Q: What does PBEsol give for Zn<sub>4</sub>AsPN<sub>6</sub> (Cm)?
A: The ε<sub>∞</sub> (isotropic average) is 5.881 and the long-wavelength index of refraction (isotropic average) is 2.425.

Task: estimate the r²SCAN+D3(BJ) result for Nb<sub>2</sub>Mg<sub>3</sub>O<sub>8</sub> (R-3m).
Answer: ε<sub>∞</sub> (isotropic average) 3.383, long-wavelength index of refraction (isotropic average) 1.839 and Δn (n<sub>e</sub> − n<sub>o</sub>) 0.033

Task: estimate the PBEsol result for Y<sub>2</sub>SiGeO<sub>7</sub> (P2<sub>1</sub>/m).
Answer: ε<sub>∞</sub> (isotropic average) 3.510 and long-wavelength index of refraction (isotropic average) 1.873

Task: estimate the PBEsol result for SnIn<sub>2</sub>ZnO<sub>6</sub> (R3) (-1.2% uniaxial strain along [0001]) (remark: doubtful).
Answer: ε<sub>∞</sub> (isotropic average) 5.011 and long-wavelength index of refraction (isotropic average) 2.239

Task: estimate the PBEsol result for CaMg2SeS2 (Immm).
Answer: ε<sub>∞</sub> (isotropic average) 5.786 and long-wavelength index of refraction (isotropic average) 2.405

Task: estimate the r²SCAN result for B<sub>2</sub>AsP (P-4m2) (1 + 1 superlattice).
Answer: ε<sub>∞</sub> (isotropic average) 9.076 and long-wavelength index of refraction (isotropic average) 3.013

Task: estimate the LDA+U result for KNa4CuO2Se (P4/mmm).
Answer: ε<sub>∞</sub> (isotropic average) 3.592, long-wavelength index of refraction (isotropic average) 1.895 and Δn (n<sub>e</sub> − n<sub>o</sub>) 0.026

Q: What does AK13 give for HfGaInMgO<sub>6</sub> (R3)?
A: The ε<sub>∞</sub> (isotropic average) is 3.761, the long-wavelength index of refraction (isotropic average) is 1.939 and the Δn (n<sub>e</sub> − n<sub>o</sub>) is -0.044.

Q: What does r²SCAN give for Cd<sub>2</sub>CaSb<sub>2</sub> (P-3m1) (at 8 GPa) (remark: doubtful)?
A: The ε<sub>∞</sub> (isotropic average) is 13.26, the orientation-averaged phonon thermal conductivity at 300 K is 3.107 W/m·K, the κ<sub>lat</sub> ⊥ c at 300 K is 3.160 W/m·K, the lattice thermal conductivity κ<sub>L</sub> along c at 300 K is 3.002 W/m·K, the orientation-averaged phonon thermal conductivity at 300 K for isotopically pure material is 3.130 W/m·K and the long-wavelength index of refraction (isotropic average) is 3.642.
As measured, Cd2CaSb2 (P-3m1) at ambient pressure has a thermal conductivity of 1.06 W/(m K) (295 K, less the electrons' part, measured total less a negligible Wiedemann-Franz part).

Task: estimate the r²SCAN+D3(BJ)-ATM result for ordered Ga<sub>0.5</sub>Al<sub>0.5</sub>Sb (Pmm2) (remark: doubtful).
Answer: ε<sub>∞</sub> (isotropic average) 12.24 and long-wavelength index of refraction (isotropic average) 3.499

Task: estimate the PBEsol result for Al<sub>2</sub>GeSe (I-42d) (+2% biaxial strain in the (001) plane) (remark: doubtful).
Answer: ε<sub>∞</sub> (isotropic average) 11.22 and long-wavelength index of refraction (isotropic average) 3.349

Q: What does r²SCAN give for CaGeF<sub>6</sub> (R-3)?
A: The ε<sub>∞</sub> (isotropic average) is 1.971, the long-wavelength index of refraction (isotropic average) is 1.404 and the Δn (n<sub>e</sub> − n<sub>o</sub>) is 0.007.

Task: estimate the r²SCAN result for Ba<sub>4</sub>P<sub>2</sub>O (Cmce) (remark: doubtful).
Answer: ε<sub>∞</sub> (isotropic average) 6.989 and long-wavelength index of refraction (isotropic average) 2.644

Task: estimate the r²SCAN+D3(BJ) result for ordered Mg<sub>0.5</sub>Zn<sub>0.5</sub>S (I-42d).
Answer: ε<sub>∞</sub> (isotropic average) 4.512, long-wavelength index of refraction (isotropic average) 2.124 and Δn (n<sub>e</sub> − n<sub>o</sub>) 0.015

Task: estimate the r²SCAN result for NaK<sub>3</sub>S<sub>4</sub>O<sub>10</sub> (Pm).
Answer: ε<sub>∞</sub> (isotropic average) 2.452 and long-wavelength index of refraction (isotropic average) 1.566

Q: What does LDA give for HfSrF<sub>6</sub> (Fm-3m)?
A: The ε<sub>∞</sub> (isotropic average) is 1.897, the long-wavelength index of refraction (isotropic average) is 1.377 and the Δn (n<sub>e</sub> − n<sub>o</sub>) is 0.000.